Computed values

crystal	symmetry	case	method	remark	result	measured
rhombohedral VZn3Ga3	R-3m, #166	aluminum dopant on a zinc site, substituted fraction x = 1/12	r2SCAN	-	density of electronic states g(E) within roughly 0.4 eV on either side of the Fermi level 0.308 states/eV per atom	-
rhombohedral GeSe	R-3m, #166	two-dimensional structure, 4L	LDA	-	electron affinity χ 4.2 eV	GeSe (Pnma): electron affinity = 4.27 eV (ionisation energy less the band gap)
orthorhombic In5Ga3PAs7	Pmm2, #25	-	r2SCAN	-	cell parameter a 4.181 Å; cell parameter along the b axis 8.356 Å; c 11.87 Å	-
monoclinic PbHfO3	P21/m, #11	antimony dopant on a lead site, Sb doping level: 12.5%	optB88-vdW	doubtful	total spin magnetic moment of the cell 0.235 μ_B; largest local magnetic moment (spin contribution) 0.020 μ_B	-
monoclinic MgZn2	C2/c, #15	(001) surface, film thickness 4.8 Å	LDA	-	work function 4.1 eV	-
tetragonal Bi2O2Se	I4/mmm, #139	cadmium dopant on a bismuth site, substituted fraction x = 1/10	PBEsol+D3	doubtful: a missing or small moment may come from starting with too little spin, or none	total spin magnetic moment of the cell 0.000 μ_B; largest local magnetic moment (spin contribution) 0.000 μ_B	-
orthorhombic Au5Ag7	Pmm2, #25	neutral silver vacancy (site 4 of 5), 36-atom supercell, Ag-rich conditions	PBEsol	-	defect formation enthalpy ΔH_f 1.0 eV	-
bridgmanite (MgSiO3)	Pnma	Ta substituting for Mg, 1 in 8	r2SCAN	doubtful: it includes the strain energy of another functional's geometry	substitution energy E_sub 8.5 eV	-